First-principles data

With PET-OMat-S (machine-learned potential), we obtain for GaAl3Sb4 in R3m (-0.75% biaxial strain in the (0001) plane) a mean atomic volume of 29.8 A^3/atom.

With DFT (r2SCAN), we obtain for ordered InP0.25As0.75 in P-43m (-0.8% uniaxial strain along [111]) (remark: without LO-TO splitting) a highest optical phonon frequency at Γ of 301 cm⁻¹.

Calculations on AlBN2 in P-4m2 (+1% biaxial strain in the (110) plane) with DFT-PBEsol yield a low-frequency dielectric constant of 10.4.

Calculations on VTiO4 in I-4m2 (at 4 GPa) with DFT-PBEsol yield a mean atomic volume of 10.7 A^3/atom.

With DFT-PBE, we obtain for Ti2ScKO6 in P4/mmm (remark: doubtful) an average electron effective mass of 0.59 m_e.

Calculations on SnTiS4 in P3m1 (at 1 GPa) with GLLB-SC yield a directionally averaged hole effective mass (harmonic mean) of 0.734 m_e.

With revPBE+D3(BJ), we obtain for ordered InP0.6As0.4 in R3m a calculated band-gap energy of 0.00 eV. As measured, InP0.6As0.4 (alloy, F-43m) has a band gap of 0.93 eV (film, 4 K, photoluminescence).

With MACE-MPA-0 (machine-learned potential), we obtain for ScAlO3 perovskite in Pnma (+3% uniaxial strain along [001]) a mean atomic volume of 9.7 A^3/atom. In experiments on unstrained ScAlO3 (Pnma), the volume is 9.30 Å³/atom (diffraction).

With PET-OMat-S (machine-learned potential), we obtain for HfSeN2S in I-4m2 a heat of formation of -0.14 eV atom⁻¹.

With DFT-PBE, we obtain for ordered Sn0.5Ge0.5 in R-3m a mean atomic volume of 30.0 A^3/atom.

With DFT (LDA), we obtain for VPtS4 in P2/m (remark: doubtful: it includes the strain energy of another functional's geometry) a heat of formation of -0.65 eV atom⁻¹.

Calculations on PtCo2RuSi8 in Pmmm with DFT (r2SCAN) yield a mean atomic volume of 13.8 A^3/atom.

Calculations on Nb4TaVC2N4 in Cm (+2% uniaxial strain along [100]) with PET-OMat-S (machine-learned potential) yield an E_strained − E_unstrained of 6.692 meV/atom and a tension-positive uniaxial stress of 9.405 GPa.

Calculations on RbSO2F in P2_1/m (+2% biaxial strain in the (001) plane) with DFT (LDA) (remark: doubtful) yield a directionally averaged hole effective mass (harmonic mean) of 4.221 m_e.

With DFT (LDA), we obtain for W3Ag in P2/m (-3% uniaxial strain along [010]) a density of states N(E) averaged over approximately EF ± 0.2 eV of 0.629 states/eV per atom.

Calculations on cubic NbBaO3 with SevenNet-l3i5 (machine-learned potential) yield a polycrystalline longitudinal sound velocity of 6.473 km s⁻¹, an aggregate shear-wave velocity VS of 3.465 km s⁻¹ and a Debye temperature (elastic) of 474.2 K.

With DFT-PBEsol, we obtain for ordered Na0.5Li0.5MoO2 in C2/m (-1.6% biaxial strain in the (100) plane) a longest O–X distance (X = first-shell neighbor) of 2.375 Å and a strain perpendicular to the (100) plane of 0.970 %.

Calculations on HfSnO4 in P-4m2 (at 20 GPa) with DFT-PBEsol yield a calculated direct gap Eg,dir of 2.499 eV.

Calculations on LuCdAlC2 in P-4m2 with DFT-PBE yield a unit cell dimension a of 3.768 Å, a unit-cell parameter c of 5.727 Å, a mass per unit volume of 6.910 g/cm³ and a mean nearest-neighbour distance of 2.332 Å.

Calculations on V2Se5 in I4/mmm with DFT-PBE yield a density of states N(E) averaged over approximately EF ± 0.2 eV of 0.778 states/eV per atom.

With MACE-MPA-0 (machine-learned potential), we obtain for ordered AlP0.25As0.5Sb0.25 in R3m (+1% uniaxial strain along [0001], other dimensions held) a wavenumber of the lowest-lying optical phonon at the Brillouin zone centre (negative if imaginary) of 53.64 cm⁻¹.

With DFT-PBEsol, we obtain for wurtzite Si0.5Ge0.5 in P6_3mc (+2.4% biaxial strain in the (0001) plane) a wavenumber of the lowest-lying optical phonon at the Brillouin zone centre (negative if imaginary) of 66.67 cm⁻¹.

Calculations on Al2PAs in R3m (on the lattice of Ga2PAs) with PBE+D3 yield a directionally averaged hole effective mass (harmonic mean) of 0.281 m_e.

Calculations on HfTaNb2N4 in Pmm2 (-0.5% biaxial strain in the (001) plane) with DFT (LDA) yield a longest Nb–X distance (X = first-shell neighbor) of 2.207 Å and a strain perpendicular to the (001) plane of 0.344 %.